With HSE03, we obtain for Ca2Rh2SiGeN2 (P21/m) a calculated bandgap energy of 0.00 eV.
With r2SCAN meta-GGA, we obtain for a (101̄0)-oriented surface of Ti₂ZnN MAX phase (5.2 Å film) a calculated bandgap energy of 0.00 eV.
Calculations on Zr4Te5S3 (Cm) with HSE06+D3(BJ) yield a calculated bandgap energy of 0.00 eV.
Calculations on ordered MoSe₁.₅Te₀.₅ (P2/m, No. 10) with DFT-LDA yield a calculated bandgap energy of 0.69 eV. As measured, MoSe1.5Te0.5 (alloy, P63/mmc) has an optical gap of 1.42 eV (1 layer, photoluminescence peak).
With HSE06 hybrid DFT, we obtain for a (010)-oriented surface of Pb₄SnSe₂Te₃ (Imm2, No. 44) (6.3 Å film) a calculated bandgap energy of 1.43 eV.
Calculations on Sc₄NiCu₂Ga (R3̄m, No. 166) with r2SCAN-L yield a calculated bandgap energy of 0.00 eV.
With SCAN+rVV10, we obtain for Ti4C3Sb (C2/m) a calculated bandgap energy of 0.00 eV.
Calculations on a (010) slab of MgLa₂IrO₆ (about 8 Å thick, with Se for the outermost O) with HSE06 hybrid DFT yield a calculated bandgap energy of 0.00 eV.
With r2SCAN+rVV10, we obtain for CoSiGe (F4̄3m, No. 216) a calculated bandgap energy of 0.00 eV.
With HSE06+D3(BJ), we obtain for a freestanding sheet of Zr₂VSe₆ (R3̄, No. 148) (2 layers) (remark: doubtful) a calculated bandgap energy of 0.23 eV.
With HSE06+D3(BJ), we obtain for a freestanding sheet of In₂Ga₄Te₃S₃ (Cm, No. 8) (2 layers) a calculated bandgap energy of 1.75 eV.
With r2SCAN+rVV10, we obtain for Sn₄SbAs₃S₂Te₈ (Cm, No. 8) a calculated bandgap energy of 0.22 eV.
With LAK, we obtain for Sc3Ag3Te2Se4 (C2/m) a calculated bandgap energy of 0.93 eV.
Calculations on Sr3PdCu (P21/m) with N12 yield a calculated bandgap energy of 0.00 eV.
With RS-DDH, we obtain for AlIn₃Ge₄O₁₄ (R3̄m, No. 166) a calculated bandgap energy of 3.83 eV.
With HISS, we obtain for the (100) surface of NaLiZnO2 (C2/m) (21.1 Å film) a calculated bandgap energy of 4.18 eV.
Calculations on Cs₄Au₄I₃Br₉ (Amm2, No. 38) with SCAN (remark: doubtful) yield a calculated bandgap energy of 0.17 eV.
With HSE12s, we obtain for a (112̄0)-oriented surface of FePt₂Au (R3̄m, No. 166) (6.9 Å film) a calculated bandgap energy of 0.00 eV.
With HSE06 hybrid DFT, we obtain for a (101̄0)-oriented surface of strontium phosphide (P3̄m1, No. 164) (13.2 Å film) a calculated bandgap energy of 0.37 eV.
Calculations on the (11-20) surface of SrAuAs (P-6m2) (8.9 Å film) with r2SCAN+SOC yield a calculated bandgap energy of 0.43 eV.
With WC, we obtain for CoCuCr₂O₈ (C2/m, No. 12) (remark: doubtful: the gap is so narrow that the bands may be crossed or inverted) a calculated bandgap energy of 0.13 eV.
With HSE06 hybrid DFT, we obtain for Sr8TeSe3H8 (C2/m) a calculated bandgap energy of 2.80 eV.
Calculations on a (001)-oriented surface of Y₂Al (Pnma, No. 62) (4.7 Å film) with DFT (PBEsol) yield a calculated bandgap energy of 0.00 eV.
With HISS+SOC, we obtain for a (112̄0)-oriented surface of Cs₅CuBi₂ (R3̄m, No. 166) (6.4 Å film) (remark: doubtful: the gap is so narrow that the bands may be crossed or inverted) a calculated bandgap energy of 0.08 eV.
With HSE06 hybrid DFT, we obtain for a (110)-oriented surface of potassium fluoride (Pm3̄m, No. 221) (9.0 Å film) a calculated bandgap energy of 6.25 eV. When bulk KF (rocksalt, Fm-3m) is measured, the band gap is 10.7 eV.
Calculations on the (010) surface of CuIn2Se3Cl (Cm) (6.1 Å film) with DFT (PBEsol) yield a calculated bandgap energy of 0.89 eV.
With HISS+SOC, we obtain for a (010)-oriented surface of Sn₂Ge₃Se₄Te (Cm, No. 8) (4.1 Å film) a calculated bandgap energy of 1.59 eV.
With HSE06 hybrid DFT, we obtain for the (110) surface of Y4RuPt3 (P4/mmm) (7.3 Å film) a calculated bandgap energy of 0.00 eV.
With DFT (PBEsol), we obtain for a (100)-oriented surface of Ag₅Zn₂Ga₄ (C2/m, No. 12) (9.2 Å film) a calculated bandgap energy of 0.00 eV.
Calculations on a (101)-oriented surface of silver tetrabromomercurate (I4̄2m, No. 121) (16.1 Å film) with HISS yield a calculated bandgap energy of 3.06 eV.
With HSE06 hybrid DFT, we obtain for the (110) surface of NaAlSe2 (I-42d) (4.7 Å film) a calculated bandgap energy of 3.60 eV.
With HSE06 hybrid DFT, we obtain for a (100) slab of Sr₂NiO₃Cl (about 8 Å thick, with Mn for the outermost Ni) a calculated bandgap energy of 0.66 eV.